Computed values

crystal & space group & method & result & experiment \\
\hline
K$_{3}$NpPu$_{3}$Te$_{8}$ & #166 & r²SCAN+rVV10 shifted to the HSE06 gap & refractive index at long wavelengths 2.53; electronic permittivity 6.38; refractive index at 589 nm 3.06; birefringence at long wavelengths 0.346; birefringence at 589 nm 0.821; onset of direct absorption at 1 per μm 1.74 eV & - \\
Y$_{2}$InSbO$_{7}$ & #74 & r2SCAN & mean Bader basin volume (Y) 12.6 Å³; mean Bader basin volume (In) 11.7 Å³; mean Bader basin volume (Sb) 8.9 Å³; mean Bader basin volume (O) 13.7 Å³ & - \\
K3TcO3 & Cmcm & r²SCAN shifted to the HSE06 gap & onset of direct absorption at 1 per μm 3.21 eV; calculated onset above band gap 0.07 eV; onset of direct absorption at 10 per μm 3.43 eV; direct absorption at 589 nm 0.00 per μm; efficiency of an ideal solar cell 0.5 μm thick by direct absorption 1.8 % & - \\
Sc$_{4}$PSe$_{3}$ & #139 & r2SCAN & reflectance (450 nm) 21 %; reflectance (550 nm) 12 %; reflectance (633 nm) 25 %; reflectance (650 nm) 30 % & - \\
SrMg$_{3}$Zn$_{3}$ & #176 & r2SCAN & colour CIELAB (L*) 89; colour CIELAB (a*) 0.00; colour CIELAB (b*) 1; colour CIELAB (C*) 1 & - \\
Ba(BF$_{4}$)$_{2}$ & #166 & r2SCAN & distance to the next valence band 0.00 eV & - \\
La$_{3}$Se$_{2}$S & #71 & r²SCAN+rVV10 & elastic constant (C44) 19.2 GPa; elastic constant (C55) 86.1 GPa; elastic constant (C66) 18.6 GPa & - \\
BaCu$_{2}$Te$_{2}$ & #62 & r²SCAN+rVV10 & hole mass (along b) 0.22 m_e; hole mass (along c) 1.0 m_e; hole mass (along a) 1.1 m_e & - \\
C18H20Cd2N10O12 & P-1 & r²SCAN+rVV10 & energy above hull 197 meV/atom; cohesive energy 4.82 eV/atom; density 2.26 g/cm³ & - \\
RaEu$_{2}$PdO$_{5}$ & #127 & r2SCAN & energy above hull 0.0 meV/atom; cohesive energy 5.21 eV/atom; density 8.90 g/cm³; formation energy with spin-orbit coupling -2.541 eV/atom & - \\
Cu$_{2}$(OH)$_{3}$Cl & #12 & r²SCAN+U & energy above hull 0.0 meV/atom; density 3.76 g/cm³ & Cu2(OH)3Cl (atacamite, Pnma): density 3.8 g/cm³ (specific gravity) \\
Tb4N2Te3 & Pnna & r²SCAN+rVV10 & electrons per atom (filled shells, Te 5p) 4.7; band centre from the valence band top (filled shells, Te 5p) -2.01 eV & - \\
Li$_{4}$MgN$_{3}$H$_{3}$ & #44 & r2SCAN & field gradient Vzz (Mg) -1.35 ×10²¹ V/m²; field gradient's asymmetry (Mg) 0.61; quadrupole coupling size (Mg) 6.49 MHz; highest NQR line (Mg) 1.83 MHz & - \\
TlF & #129 & r²SCAN+rVV10 & elastic constant (C11) 44.8 GPa; elastic constant (C12) 24.0 GPa; elastic constant (C13) 14.0 GPa; elastic constant (C33) 33.4 GPa; elastic constant (C44) 9.4 GPa; elastic constant (C66) 21.8 GPa & - \\
VMnRu$_{2}$ & #123 & r2SCAN & colour CIELAB (L*) 85; colour CIELAB (a*) 0.00; colour CIELAB (b*) 1; colour CIELAB (C*) 1 & - \\
ScPd5Si & P4/mmm & r2SCAN & interband ε2 (0.5 eV) 0.54; interband ε2 (0.75 eV) 3.2; interband ε2 (1 eV) 19; interband ε2 (1.25 eV) 25; interband ε2 (1.5 eV) 26; interband ε2 (2 eV) 32 & - \\
Zr$_{3}$NbIn$_{2}$ & #65 & r2SCAN & plasma frequency 2.05 eV; rms Fermi velocity 2.42 ×10⁵ m/s; resistivity times mean free path 31.3 ×10⁻¹⁶ Ω m²; lowest plasma frequency 1.89 eV; highest plasma frequency 2.22 eV; resistivity times mean free path along best axis 25.1 ×10⁻¹⁶ Ω m² & - \\
C$_{6}$HCl$_{4}$NO$_{2}$ & #2 & r²SCAN+rVV10 & volume 16 Å³ per atom & volume 16.62 Å³/atom (293 K, diffraction) \\
CaB$_{2}$S$_{4}$ & #14 & r²SCAN shifted to the HSE06 gap & refractive index at long wavelengths 2.26; electronic permittivity 5.10; refractive index at 589 nm 2.33; birefringence at long wavelengths 0.067; birefringence at 589 nm 0.077; Abbe number 24 & - \\
Ca4Au3Sn & Pmm2 & r2SCAN & nearest neighbours (Au–Au) 2.90 Å; nearest neighbours (Au–Sn) 2.96 Å; nearest neighbours (Ca–Au) 3.08 Å; nearest neighbours (Ca–Sn) 3.16 Å & - \\
Sr$_{2}$Mg$_{7}$ & #166 & r2SCAN & reflectance (450 nm) 70 %; reflectance (550 nm) 74 %; reflectance (633 nm) 74 %; reflectance (650 nm) 74 % & - \\
TaRh$_{2}$Cu & #225 & r2SCAN & mean Bader charge (Ta) 1.55 e; mean Bader charge (Rh) -0.79 e; mean Bader charge (Cu) 0.04 e & - \\
EuV$_{2}$O$_{2}$F$_{8}$ & #2 & r²SCAN+rVV10 & volume 13 Å³ per atom & - \\
Zn$_{2}$Sn & #63 & r2SCAN & reflectance (450 nm) 84 %; reflectance (550 nm) 83 %; reflectance (633 nm) 83 %; reflectance (650 nm) 83 % & - \\